Calculated properties

hexagonal LiO (space group P63/mmc), -1% uniaxial strain along [11-20]; WC; energy relative to the unstrained cell: 0.372 meV/atom; uniaxial stress, positive in tension: -1.471 GPa
Ba2SrO3 (space group P-3m1, No. 164); rigid-ion Morse (force field) (remark: without LO-TO splitting); highest zone-center phonon frequency: 437 cm-1
HfZrSe2Te2 (space group P-3m1, No. 164), under biaxial strain of -1% in the (0001) plane; rVV10; volume: 28 Å³/atom
MgHg5S3Se3 (space group P3m1, No. 156); HSE06; computed band gap: 0.4 eV
Sb3PS2Se4 (space group Cm); rVV10; formation energy: -0.2 eV/atom
Rb4HI3 (space group Cmmm, No. 65); r²SCAN (remark: doubtful); mean electron effective mass: 0.95 m_e
Rb2CdGeSe4 (space group I-42m, No. 121); MGGAC; computed band gap: 2.8 eV
TiNb2Sb (space group P42/mmc, No. 131); BEEF-vdW; formation energy: -0.3 eV/atom
ordered Mg0.2Cd0.8S (space group R3m, No. 160); r²SCAN; mean electron effective mass: 0.18 m_e
Ga2O3 (space group R-3); LDA; volume: 10 Å³/atom; vs measured: Ga2O3 (C2/m): volume = 10.44 Å³/atom (273 K, diffraction)
Hf2PbC MAX phase, (0001) in-plane biaxial strain of +1.5%, no out-of-plane cell relaxation; PET-MAD-S 1.6 (machine-learned potential); energy relative to the unstrained cell: 6.988 meV/atom; mean in-plane stress, positive in tension: 4.035 GPa
palmierite-type Ba3Nb2O8 (space group R-3m), -3% biaxial strain in the (10-10) plane, other dimensions held; DSH; computed smallest direct gap: 7.839 eV
Li2YO6I (space group R-3, No. 148), pressurized to 12 GPa; PBEsol; computed smallest direct gap: 3.530 eV
MgLaSn2 (space group P4/mmm, No. 123); SCAN; formation energy: -0.6 eV/atom
InSbTeSSe (space group Pm); PET-OMat-S+D3(BJ) (machine-learned potential); volume: 29 Å³/atom
CdHgBe2Te4 (space group P3m1, No. 156); PBEsol; hole mass (harmonic mean over directions): 0.184 m_e; shear modulus (Hill average): 19.86 GPa; Young's modulus (Hill average): 52.25 GPa; elastic constant C11: 69.34 GPa; elastic constant C12: 30.64 GPa